Computed values

With r2SCAN+SOC, we obtain for neutral V_{Ba} (site 1 of 3) in Ba5AuAg4 (space group #123) (40-atom cell) a density of states N(E) averaged over approximately EF ± 0.4 eV of 0.761 states/eV per atom.
Calculations on Sr2Mg6Sn3 (space group #157) with HSE06 yield a density of states N(E) averaged over approximately EF ± 0.4 eV of 0.269 states/eV per atom.
With HSE06, we obtain for neutral V_{La} (14-fold site) in Mg3La4 (space group #65) (28-atom cell) a density of states N(E) averaged over approximately EF ± 0.4 eV of 1.038 states/eV per atom.
Calculations on Co2Te2ClBr (space group #25) with HSE06 yield a magnetization M of 0.0 Bohr magnetons per atom.
With SevenNet-l3i5 (machine-learned potential), we obtain for a Cu2HfS3(010) slab (space group #11) (5.5 Å film) a specific surface energy of 0.6 J/m2.
With HISS, we obtain for a Nb3W(0001) slab (space group #166) (4.6 Å film) a density of states N(E) averaged over approximately EF ± 0.2 eV of 0.903 states/eV per atom.
With r²SCAN, we obtain for Rb substituting for Cs (site 1 of 2) in Cs3ReO4 (space group I-42m) (1 in 12) an energy of substitution of 0.1 eV.
With TASK, we obtain for Hf2Ni2AlSb (space group #122) (remark: doubtful) an electron effective mass m* of 0.55 m₀.
With MACE-MPA-0 (machine-learned potential), we obtain for Zr3Co4Si4 (space group #71) a volume per atom of 14 Å3/atom.
Calculations on Cu_{Zr} in AlB2-type zirconium diboride (space group #191) (12.5% Cu) with PBEsol yield a density of states N(E) averaged over approximately EF ± 0.4 eV of 0.169 states/eV per atom.
With HSE06, we obtain for a rubidium nickel tribromide(10-10) slab (space group #194) (6.3 Å film) (remark: not the ground state) a specific surface energy of 0.1 J/m2.
Calculations on a SrGaSi(11-20) slab (space group #187) (22.9 Å film) with HSE06 (remark: doubtful: it includes the strain energy of another functional's geometry) yield a specific surface energy of 0.8 J/m2.
As measured, GaTaO4 (P2/c) has a band gap of 4.61 eV (powder, diffuse reflectance). With HSE12s, we obtain for gallium tantalate (space group #12) a calculated VBM–CBM gap of 5.6 eV.
With r2SCAN+D3(BJ)-ATM, we obtain for a 2D slab of ZrS2Br2 a conduction band minimum below the vacuum level of 4.6 eV.
With LDA, we obtain for neutral Ca_{Cd} in Cs2CaCd2Te4 (space group #12) (36-atom cell, from the pure elements) (remark: doubtful: it includes the strain energy of another functional's geometry) a ΔEf of -2.2 eV.
With r²SCAN, we obtain for BeCd2HgTe4 (space group I-42m) a calculated density of 6.202 g/cm^3, a mean nearest-neighbor separation of 2.609 angstrom, an a-axis length of 6.332 angstrom, a lattice parameter c of 12.62 angstrom, an average bond length from Cd to its 4 closest atoms of 2.825 angstrom and an average bond length from Hg to its 4 closest atoms of 2.869 angstrom.
With GFN1-xTB (tight binding), we obtain for InAl2Ga2P3As2 (space group #8) a volume per atom of 23 Å3/atom.
In the lab, CrSi (P213) shows a work function of 3.47 eV (298 K). With LDA, we obtain for a chromium monosilicide(001) slab (space group #129) (10.3 Å film) a vacuum work function of 4.2 eV.
Calculations on Ga3Al2As3Sb2 (space group #8) with PET-MAD-S 1.6 (machine-learned potential) yield a VRH shear modulus G of 36.35 GPa, a VRH Young's modulus of 90.65 GPa, a VRH Poisson's ratio of 0.247, a Vickers hardness predicted by an empirical model of 5.489 GPa, a polycrystalline P-wave velocity of 4.735 km/s and a vt (polycrystal) of 2.745 km/s.
With PBEsol, we obtain for LiCd2GaSe4 (space group #121) a K0 of 45 GPa.
With r²SCAN, we obtain for Cl_{S} (site 2 of 3) in a sheet of Sn5S6Se4 (1 in 12) (remark: doubtful) a vacuum work function of 5.1 eV.
With HSE06, we obtain for a neutral B-on-N antisite in r-BN (space group R3m) (64-atom cell, B-rich) (remark: doubtful: it includes the strain energy of another functional's geometry) a ΔEf of 4.7 eV.
Experimentally, GeO (phase not stated) has a formation enthalpy of -261.9 kJ/mol, or -1.357 eV/atom (298 K). With r2SCAN+rVV10, we obtain for germanium(II) oxide (space group #29) a ΔEf of -1.3 eV atom⁻¹.
With HSE06, we obtain for Rh5Co (space group P-3m1) a magnetization M of 0.6 Bohr magnetons per atom.